Formula & Space group & System & experiment & Theory & Remark & Result \\
\hline
AgCd2AlS4 & Pmn21 & - & - & r²SCAN+rVV10 & - & net magnetization 0.0 μ_B/atom \\
Ho2CCl2 & R-3m & - & - & HSE & - & drain-induced barrier lowering (DIBL) of the n-channel transistor 121 mV/V; electron drift mobility along the source–drain axis 78.0 cm² V⁻¹ s⁻¹; polar optical phonon scattering rate of channel electrons 59.2 per ps; NMOS subthreshold slope 80 mV per decade \\
Zr2Pd3Cd & No. 123 & - & - & r²SCAN & - & average volume per atom 18 Å3/atom \\
Ba2Rh2Sn (0 0 1) surface & No. 71 & - & - & r²SCAN+rVV10 & - & surface energy per unit area 0.6 J m⁻² \\
2H-AgAlO2 & - & - & AgAlO2 (Pna21): band gap 2.8 eV (powder) & HSE & - & theoretical energy gap 2.8 eV \\
quadruple perovskite NdCu3Fe4O12 & - & - & - & r²SCAN+U+rVV10 & - & rigidity modulus 105 GPa; E 270 GPa \\
Ni4FeS4 & No. 121 & - & - & r²SCAN & - & compression modulus 95 GPa \\
Tm5Al2O2 & No. 74 & - & - & r²SCAN & - & r2SCAN resistivity of a square wire of width 8 nm at room temperature, including any spin-orbit correction 90.3 micro-ohm cm; Drude momentum relaxation time of electrons at room temperature in r2SCAN, with any spin-orbit coupling correction included 9.9 fs; r2SCAN Ziman electron-phonon resistivity at 77 K, SOC-corrected where applicable 19.71 micro-ohm cm; plasma frequency (r2SCAN, with any SOC correction) 2.22 eV; phonon-limited (1/ρ)(dρ/dT) at room temperature 0.358 % per K; resistivity anisotropy ρ_max/ρ_min (r2SCAN, with any spin-orbit correction) 2.32 \\
zinc-blende CdTe & No. 216 & - & band gap 1.56 eV (bulk) & r²SCAN & - & theoretical E_g^dir 1.15 eV \\
SiSe2 & No. 137 & temperature: 300, carriers: holes, doping: 19 & - & r²SCAN & - & hole drift mobility along the second-best axis at room temperature from AMSET 58 cm² V⁻¹ s⁻¹; ratio of POP to total scattering rate for holes in the pristine crystal at room temperature 65 %; inverse hole lifetime due to polar phonons in the impurity-free crystal at room temperature 34.8 per ps; hole drift mobility μ computed using AMSET at a carrier density of 10¹⁹ cm⁻³ and 300 K 21 cm² V⁻¹ s⁻¹; AMSET electrical conductivity at room temperature for a hole concentration of 10¹⁹ cm⁻³ 34 S/cm; maximum p-type power factor along the best axis at room temperature from AMSET 61.6 μW/(cm K²) \\
BiGaTeO6 & No. 149 & - & - & GGA-PBEsol & - & total (electronic + ionic) dielectric constant 24 \\
Al2SbAs & P-4m2 & - & - & HSEsol & without LO-TO splitting & ω_max(Γ) 371 1/cm \\
Ba3Rh2In2 & No. 12 & - & - & r²SCAN+rVV10 & the magnetic order is undecided & maximum local moment m_max 0.06 Bohr magnetons; saturation magnetic polarisation J_s 0.03 T; magnitude of the spin polarisation of the Fermi-level density of states 2 % \\
Cs2Ti5O11 & No. 12 & gap: own, wavelength: 589, thickness: 500 & - & r²SCAN with independent particles and r²SCANh's gap, where absorption reaches 1 per μm & by direct transitions alone, 0.04 eV above the indirect gap & absorption onset (α = 1 μm⁻¹) 4.43 eV \\
Mg6MnO8 & Fm-3m & - & - & r²SCAN & - & average volume per atom 10 Å3/atom \\
ScSbS3 & No. 62 & - & - & r²SCAN+rVV10 & - & rigidity modulus 24 GPa; E 59 GPa \\